crystal; symmetry; method; remark; result; expt.
Lu2NiPd; Fm-3m, cubic; r2SCAN; -; volume 19 Å³ per atom; -
zinc indium selenide (ZnIn2Se4); P21/m, monoclinic; HSE06+D3; -; ΔHf -0.7 eV per atom; -
AuPbRa2; Fm-3m, cubic; PBEsol with the coupling to phonons; -; electronic specific heat coefficient γ 13.88 mJ/(mol K²); -
Pb3S17Zn17; P3m1, trigonal; PBEsol; -; ΔHf -0.7 eV per atom; -
KBiO2; R-3m; G0W0 from r2SCAN (with r2SCAN's spin-orbit coupling added); -; "calculated smallest direct gap from G0W0 with spin-orbit coupling 2.66 eV; lowest direct bandgap relative to the fundamental bandgap (one-shot GW with spin-orbit interaction) 0.92 eV"; -
CuKTe3Ti; C2221, orthorhombic; HSE06; -; calculated direct band gap 1.60 eV; -
fluorite-type strontium dichloride; Fm-3m, cubic; r2SCAN+rVV10; -; volume 28 Å³ per atom; volume = 28.23 Å³/atom (diffraction)
Br2Ge3Se2; P21, monoclinic; r2SCAN with spin-orbit coupling; -; "r2SCAN Rashba coefficient αR at the CBM 0.14 eV Å; r²SCAN single-axis weight of the spin polarisation at the bottom of the conduction band 60 %; overall single-axis fraction of the CBM spin texture (r2SCAN) 60 %; valley splitting energy at the top of the valence band with the r2SCAN meta-GGA 0.000 meV"; -
Sc2AsSe; R-3m; r2SCAN; -; "r2SCAN electron-phonon resistivity at 300 K in the lowest-resistivity direction 17.68 micro-ohm cm; maximum-to-minimum directional resistivity ratio from the r²SCAN functional 1.26; phonon-limited resistivity at 77 K from the Ziman formula (r2SCAN) 2.25 micro-ohm cm; temperature coefficient of the phonon-limited resistivity at 300 K in r2SCAN 0.38 % per K; r2SCAN Drude scattering time τ at 300 K 12.4 fs; intraband plasma energy at the r2SCAN level 4.57 eV"; -
Ba3SrIr2; P-3m1; r2SCAN, for the best-conducting or the mean polarisation; above a zero of ε1 at 0.81 eV that is too damped to count; energy of the first plasmon for the polarisation of highest conductivity or averaged over polarisations 8.43 eV; -
La3Os; Cmcm, orthorhombic; r2SCAN; -; "mass density 7.98 g/cm^3; cohesion energy 5.11 eV per atom; N(EF) 1.082 per eV per atom"; -
AlCa2H2Li; P-4m2, tetragonal; r2SCAN; -; volume 20 Å³ per atom; -
CsSn(CO3)F; Cm; at 0 K, r2SCAN; -; "max. clamped EO coefficient rij 8.55 pm/V; clamped (n³r)_max 41.8 pm/V; maximum clamped n³r/ε (ε along the applied field) 5.27 pm/V"; -
caesium metagermanate (Cs2GeO3); Cmcm, orthorhombic; r2SCAN+rVV10; -; volume 22 Å³ per atom; Cs2GeO3 (P21/c): volume = 22.51 Å³/atom (diffraction)
Na6S4Zn; P63mc, hexagonal; r2SCAN+rVV10; -; net spin moment 0.0 μ_B/atom; -
F6TaTl; R-3, rhombohedral; r2SCAN; -; ΔHf -3.2 eV per atom; -